DFT results

When CsNaMgSe2 (P-4m2) is calculated with DFT (PBEsol), the calculated energy gap is 1.37 eV.
When In3NPAs (Imm2) is calculated with DFT (PBEsol), the incompressibility is 77 GPa.
We ran DFT (LDA) on Cd2SnZnO4 (Pmm2) (-0.5% uniaxial strain along [001]) and found that its volume is 15.0 Å^3/atom.
We ran r²SCAN+SOC on ordered TiSe0.5S0.5 (Imm2) (+0.75% biaxial strain in the (100) plane) and found that its avg. Fermi velocity v_F is 2.313 10⁵ m/s.
When LaTe (Fm-3m) (on the lattice of YTe) is calculated with LAK, the near-Fermi-level density of states (DOS, window half-width ≈ 0.2 eV) is 0.566 states/eV per atom and the avg. Fermi velocity v_F is 7.870 10⁵ m/s.
We ran SevenNet-0 (machine-learned potential) on PtPdGe2 (Pmn21) (+2% uniaxial strain along [100]) and found that its strain energy per atom is 0.773 meV atom⁻¹ and its longitudinal stress in uniaxial tension (+) or compression (−) is 0.745 GPa.
When SnGe6Pb (P3m1) (+0.75% biaxial strain in the (0001) plane) is calculated with DFT (LDA), the volume is 25.8 Å^3/atom.
In experiments on Cu (Fm-3m) at ambient pressure, the volume is 11.83 Å³/atom (diffraction). When Cu (Fm-3m) (at 2.5 GPa) is calculated with PBE+D3(BJ), the volume is 11.2 Å^3/atom.
We ran DFT (PBE) on a sheet of ReSTe (on the lattice of NbSTe) and found that its average nearest-neighbor distance ⟨d_NN⟩ is 2.514 Å, its thickness excluding van der Waals radii is 3.088 Å and its avg. NN distance at the Re site (3 neighbors) is 2.421 Å.
When HfZrSi2O8 (I-4m2) is calculated with DFT (PBEsol), the lattice parameter a is 6.590 Å, the unit-cell parameter c is 5.973 Å, the crystallographic density D_x is 5.812 g/cm3 and the average nearest-neighbor distance ⟨d_NN⟩ is 1.713 Å.
We ran DFT (PBEsol) on hcp Ni (P63/mmc) (no spin) and found that its energy with respect to the ferromagnetically initialized state is 53.73 meV per Ni atom.
We ran r²SCAN+D3(BJ) on fcc Ca (Fm-3m) and found that its near-Fermi-level density of states (DOS, window half-width ≈ 0.2 eV) is 1.184 states/eV per atom, its avg. Fermi velocity v_F is 4.648 10⁵ m/s, its ħω_p (directional average) is 4.665 eV and its mean ρ_0 × λ over crystal directions is 12.61 10⁻¹⁶ Ω m².